TiSiC2 (P3m1, No. 156) by r2SCAN meta-GGA -> volume 12 Å³/atom
WMoCo6 (P-6m2), -1.5% uniaxial strain along [11-20] by EAM (force field) -> volume 12 Å³/atom
NaCl-type SnSb, [111] axis strained uniaxially by -2% by DFT (PBE) -> volume 29 Å³/atom; vs experiment: unstrained SnSb (Fm-3m): volume = 28.79 Å³/atom (diffraction)
CoNi7SiGe7 (Cm, No. 8), (100) biaxial strain, ε = +0.75% by DFT (PBEsol) -> volume 13 Å³/atom
NaO (P42/mmc, No. 131) by MACE-MPA-0 (machine-learned potential) -> volume 17 Å³/atom; vs experiment: NaO (P-62m): volume = 12.48 Å³/atom (diffraction)
HfZrGe2O8 (I-4, No. 82), (100) biaxial strain, ε = +3% by DFT (PBE) -> volume 11 Å³/atom
4H-Au (P63/mmc) by EAM (force field) -> volume 17 Å³/atom; vs experiment: Au (Fm-3m): volume = 16.96 Å³/atom (diffraction)
CrVO4 (Cmmm, No. 65), [001] axis strained uniaxially by -3% by SevenNet-l3i5 (machine-learned potential) -> volume 10 Å³/atom; vs experiment: unstrained CrVO4 (Cmcm): volume = 11.38 Å³/atom (diffraction)
K2PtF6 (P-3m1, No. 164) by PET-MAD-S 1.6+D3(BJ) (machine-learned potential) -> volume 14 Å³/atom; vs experiment: volume = 14.81 Å³/atom (diffraction)
ZnSnF6 (Pm) by r²SCAN+rVV10 -> volume 12 Å³/atom; vs experiment: ZnSnF6 (R-3): volume = 13.55 Å³/atom (diffraction)
AlN by AM05 -> volume 10 Å³/atom; vs experiment: volume = 10.43 Å³/atom (diffraction)
InGaAs2 (P3m1, No. 156) by DFT (PBE) -> volume 27 Å³/atom
Mg2SSe (R3m, No. 160) by DFT (PBE) -> volume 25 Å³/atom
In3P2As (Pmm2, No. 25), (001) biaxial strain, ε = -2% by PET-OMat-S+D3(BJ) (machine-learned potential) -> volume 26 Å³/atom
InGa4P5 (R3m, No. 160) by GFN1-xTB (tight binding) -> volume 23 Å³/atom
rutile-type CoF2, (001) biaxial strain, ε = -2.4% by PBEsol+U -> volume 11 Å³/atom; vs experiment: unstrained CoF2 (P42/mnm): volume = 11.69 Å³/atom (diffraction)
LiRh3 (Imm2, No. 44), (100) biaxial strain, ε = -1.6% by PET-MAD-S 1.6 (machine-learned potential) -> volume 13 Å³/atom
TaSnS4 (P-6m2) by r²SCAN+rVV10 -> volume 21 Å³/atom
chalcopyrite CuGaS2 (I-42d, No. 122), (100) biaxial strain, ε = +2.4% by r2SCAN meta-GGA -> volume 19 Å³/atom; vs experiment: unstrained CuGaS2 (I-42d): volume = 18.75 Å³/atom (diffraction)
orthorhombic GeSe, [001] axis strained uniaxially by -1.5% by DFT-LDA (remark: doubtful: it relaxed to a cell whose proportions differ from the given one's by over 8%) -> volume 21 Å³/atom; vs experiment: unstrained GeSe (Pnma): volume = 22.57 Å³/atom (diffraction)
CdMgTe2 (P3m1, No. 156) by DFT (PBEsol) -> volume 34 Å³/atom
BiSbTe3 (P3m1, No. 156), under 0.5 GPa by r²SCAN+D3(BJ) -> volume 33 Å³/atom
CsLiSO (P3m1, No. 156) by PBE+D3 -> volume 26 Å³/atom
CaAl2Si2 (P-3m1, No. 164), (0001) biaxial strain, ε = +2% by DFT (PBE) -> volume 22 Å³/atom; vs experiment: unstrained CaAl2Si2 (P-3m1): volume = 21.11 Å³/atom (diffraction)
BaTaO3 (Pm-3m, No. 221) by AM05 -> volume 14 Å³/atom
GdAgPb (P63/mmc, No. 194) by PET-OMat-S (machine-learned potential) -> volume 26 Å³/atom
W2MoReS8 (Imm2, No. 44), [100] axis strained uniaxially by -1.2% by optB88-vdW -> volume 18 Å³/atom
CdYPd (P-62m, No. 189) by DFT (PBEsol) -> volume 21 Å³/atom
SrYGaO4 (I4mm, No. 107), under 12 GPa by PET-MAD-S 1.6 (machine-learned potential) -> volume 12 Å³/atom
Cs2YAsSe (P-6m2) by PET-OMat-S (machine-learned potential) (remark: doubtful: it relaxed to a cell whose proportions differ from the given one's by over 8%) -> volume 49 Å³/atom
RbHS (P21/m, No. 11) by SevenNet-0 (machine-learned potential) -> volume 27 Å³/atom
Re3B (Cmcm, No. 63), under 9 GPa by r2SCAN meta-GGA -> volume 12 Å³/atom; vs experiment: Re3B (Cmcm) at ambient pressure: volume = 12.21 Å³/atom (diffraction)